Computed values

[r²SCAN+SOC] cubic pyrochlore Ca2Ta2O7: calculated minimum direct energy gap = 2.739 eV
[DFT-HSE06] tetragonal GaAl2As3 (space group I-4m2), uniaxial [001] strain of -1%: calculated minimum direct energy gap = 2.057 eV
[DFT-HSE06] orthorhombic BaSrCdAs2 (space group Cmc2_1), -3% equibiaxial strain in (001): calculated minimum direct energy gap = 1.170 eV, E_strained − E_unstrained = 15.79 meV per atom, mean in-plane stress (negative in compression) = -2.827 GPa
[DFT-HSE06] tetragonal CsNaPdH2 (space group I4mm), +1.5% equibiaxial strain in (001): calculated minimum direct energy gap = 1.638 eV
[DFT-r2SCAN] trigonal ordered Cd0.25Zn0.75O (space group P3m1): calculated minimum direct energy gap = 0.566 eV; vs experiment: Cd0.25Zn0.75O (alloy, P63mc): band gap 2.46 eV (film, near-band-edge luminescence)
[DFT-PBEsol] MgCd4Se5 (space group R3m), +2.4% biaxial strain in the (0001) plane, other dimensions held: calculated minimum direct energy gap = 0.634 eV
[DFT-r2SCAN] rhombohedral ordered Mg0.75Hg0.25Se (space group R-3m): calculated minimum direct energy gap = 0.932 eV
[r²SCAN+rVV10] monoclinic InGa2Te2Se (space group Cm), +1.5% equibiaxial strain in (001): calculated minimum direct energy gap = 1.338 eV
[DFT-HSE06] tetragonal LiAgSO4 (space group I-4): calculated minimum direct energy gap = 5.316 eV, hole effective mass (harmonic mean over directions) = 7.677 m_e
[rSCAN] rhombohedral YRhH6 (space group R-3m): calculated minimum direct energy gap = 2.355 eV
[r²SCAN0] Zn4SSe2Te (space group Pmm2): calculated minimum direct energy gap = 3.067 eV
[DD-PBE0] hexagonal CaS (space group P6_3/mmc), uniaxial [11-20] strain of +1%: calculated minimum direct energy gap = 4.302 eV; vs experiment: unstrained CaS (Fm-3m): smallest direct gap 5.3 eV
[vdW-DF2] monoclinic La2C2P4ClF (space group Pm): calculated minimum direct energy gap = 0.589 eV
[HISS] rock-salt InN (space group Fm-3m), +0.5% uniaxial strain along [111]: calculated minimum direct energy gap = 2.969 eV, E_strained − E_unstrained = 0.353 meV per atom, uniaxial stress (tension positive) = 1.846 GPa; vs experiment: unstrained InN (P63mc): band gap 0.69 eV
[r²SCANh] wurtzite BeO, shear strain of +3.6% between the [0001] and [1-100] directions: calculated minimum direct energy gap = 9.347 eV; vs experiment: unstrained BeO (P63mc): band gap 10.59 eV (ground-state structure, not zinc-blende; at Γ)
[GW (G0W0@r²SCAN)] LiBiF6 (space group P312): calculated minimum direct energy gap = 6.768 eV